formula & symmetry & system & functional & mean atomic volume [Å3/atom] & measured \\
\hline
Ag$_5$LaF$_8$ & I-4m2 & - & HSE06 & 16 & - \\
AlInSc$_2$N$_4$ & R3m & (0001)-plane biaxial strain: +0.75% & PET-OMAD-S (machine-learned potential) & 11 & - \\
CuO & P4$_2$/mmc & - & PET-MAD-S 1.6 (machine-learned potential) & 11 & CuO (C2/c): volume 10.13 Å³/atom (diffraction) \\
AgCs$_2$Cl & R3m & - & MACE-MPA-0 (machine-learned potential) & 50 & - \\
Ta2WMoP4 & P3m1 & - & PBEsol & 15 & - \\
AlGaTi$_4$N$_2$ & P-6m2 & - & PBEsol & 13 & - \\
Cu2In2STe2Se & P1 & - & PET-MAD-S 1.6 (machine-learned potential) & 26 & - \\
NiAs-type SnIr & - & - & r2SCAN & 19 & volume 19.05 Å³/atom (diffraction) \\